In2AlGaSb4 [R3m], 2 + 2 superlattice
functional: PET-OMat-S (machine-learned potential)
atomic volume: 33.3 Å³ per atom

ZrTi2VSi2Ge2 [Pmm2], 1 + 1 superlattice
functional: DFT (PBEsol)
atomic volume: 15.3 Å³ per atom

PdCuSnBi [P3m1]
functional: DFT (PBEsol)
atomic volume: 20.3 Å³ per atom

TaTiCo4Al2 [P4/mmm], 1 + 1 superlattice
functional: DFT (PBE)
atomic volume: 12.6 Å³ per atom

ordered AlAs0.5P0.5 [P4/mmm], 1 + 1 superlattice
functional: GFN1-xTB (tight binding)
atomic volume: 16.7 Å³ per atom

HgZnSeS [R3m], 1 + 1 superlattice
functional: Stillinger-Weber (force field)
atomic volume: 23.8 Å³ per atom

Pb2Sn2TeSSe2 [P4/mmm], 2 + 2 superlattice
functional: rev-vdW-DF2
atomic volume: 30.2 Å³ per atom

Ga3AlN2P2 [Cm]
functional: DFT (r2SCAN)
atomic volume: 15.3 Å³ per atom

PdPtAu2 [P-6m2], 4 + 4 superlattice
functional: PET-OMat-S (machine-learned potential)
atomic volume: 16.7 Å³ per atom

In2GaAlAs4 [P-4m2]
functional: PET-MAD-S 1.6 (machine-learned potential)
atomic volume: 25.5 Å³ per atom

CdZnSeS [P-4m2], 4 + 4 superlattice
functional: DFT (PBEsol)
atomic volume: 23.8 Å³ per atom

ferroelectric LiNbO3 [R3c]
functional: vdW-DF-C09
atomic volume: 10.6 Å³ per atom
measured: volume = 10.55 Å³/atom (diffraction)

Cd2Hg2Zn2Se3S3 [Pc], 2 + 2 superlattice
functional: Stillinger-Weber (force field)
atomic volume: 24.6 Å³ per atom

A-type Lu2O3 [P-3m1]
functional: DFT (PBE)
atomic volume: 12.7 Å³ per atom
measured: Lu2O3 (I213): volume = 14.02 Å³/atom (diffraction)

Pb2Sn2S2TeSe [Pm], 1 + 1 superlattice
functional: PET-MAD-S 1.6 (machine-learned potential)
atomic volume: 29.5 Å³ per atom

FePt2Ni [P4/mmm]
functional: EAM (force field)
atomic volume: 12.7 Å³ per atom

Ga4SbPAs2 [Pm], 1 + 1 superlattice
functional: DFT (PBEsol)
atomic volume: 23.4 Å³ per atom

InAlSb2 [P3m1]
functional: MACE-MPA-0 (machine-learned potential)
atomic volume: 33.0 Å³ per atom

Li2Ag3Au3 [P-6m2], 1 + 1 superlattice
functional: PET-MAD-S 1.6 (machine-learned potential)
atomic volume: 16.5 Å³ per atom

TaVNb2C2N2 [Pm], 1 + 1 superlattice
functional: DFT (PBEsol)
atomic volume: 10.4 Å³ per atom

Ag2InSn [P2/m], 1 + 1 superlattice
functional: PET-OMat-S (machine-learned potential)
atomic volume: 22.3 Å³ per atom

Li2BiSbS4 [Pmma], 2 + 2 superlattice
functional: DFT (PBE)
atomic volume: 21.1 Å³ per atom

Mg3Sb2P4 [P-43m]
functional: rVV10
atomic volume: 26.4 Å³ per atom

CdNiO2 [P3m1]
functional: DFT (LDA)
atomic volume: 12.7 Å³ per atom